crystal; symmetry; case; functional; remark; result; experimental value
AgIr3Ni2; P3m1; -; PET-OMat-S (machine-learned potential); without LO-TO splitting; highest optical phonon frequency at Γ 265 1/cm; -
NaSrNiO₃; Cmce, no. 64; -; r2SCAN meta-GGA; -; largest local magnetic moment (spin contribution) 1.760 μB; -
2H-AgCoO₂; -; (0001) plane strained biaxially by +2.25%; GGA-PBEsol; -; atomic volume 11.0 Å3/atom; -
Sc₂GaAlN₄; P3m1, no. 156; (0001) plane strained biaxially by +0.8%; GGA-PBEsol; -; "strain-induced change in total energy 1.137 meV/atom; average in-plane stress (tensile positive) 1.882 GPa"; -
PbSi₃CGe₃; R3m, no. 160; lattice fixed to that of SnSi₃CGe₃; GGA-PBE; -; density of states N(E) averaged over approximately E_F ± 0.2 eV 0.247 states/eV per atom; -
HfZr₃O₈; P4̄m2, no. 115; -; SCAN; -; computed direct band gap 4.660 eV; -
Li₂TaNbO₆; R3, no. 146; -1.6% axial strain in the [0001] direction; GGA-PBE; doubtful; electron band mass 1.44 mₑ; -
InGa2Al3N6; P3m1; -0.8% biaxial strain in the (11-20) plane; GGA-PBEsol; -; "lattice parameter a 3.184 Å; cell parameter along the c axis 15.52 Å; density 5.074 g/cm³; mean nearest-neighbor separation 1.918 Å; shortest N–X distance (X in the first shell) 1.865 Å; maximum first-shell bond length around nitrogen 2.164 Å"; -
HgBiO₂; P6₃/mmc, no. 194; at 1.5 GPa; GGA-PBE; -; ΔV/V -2.173 %; -
TiWO₅; Pmn2₁, no. 31; (100) plane strained biaxially by +1.5%; GGA-PBE; -; "lattice parameter a 3.782 Å; unit-cell parameter b 3.977 Å; cell parameter along the c axis 12.88 Å; density 5.342 g/cm³; mean nearest-neighbor separation 1.813 Å; shortest W–X distance (X in the first shell) 1.769 Å"; -
Ba₂ZrGeO₆; Amm2, no. 38; lattice fixed to that of Pb₂ZrGeO₆; DFT-LDA; -; hole effective mass (harmonic mean over directions) 1.732 mₑ; -
MgGeN₂; P3m1, no. 156; (0001) plane strained biaxially by -1.5%; DFT-LDA; -; computed direct band gap 0.522 eV; MgGeN2 (Pna21): band gap 4.28 eV (film, optical transmittance)